Calculated properties

Formula & Space group & System & Method & Calculated band gap [eV] & experiment \\
\hline
YHfRu2 & P4/mmm & biaxially strained by -3.6% in the (001) plane, cell otherwise fixed & rVV10 & 0.0 & - \\
Cs2PtC2 & P-3m1 & biaxially strained by -2.25% in the (10-10) plane & AM05 & 0.9 & - \\
Sr2H3I & P-3m1 & - & DFT-PBE & 2.1 & - \\
Ga2PAs & P3m1 & - & PBE+D3(BJ) & 0.9 & Ga2PAs (alloy, F-43m): band gap 2.0 eV (300 K) \\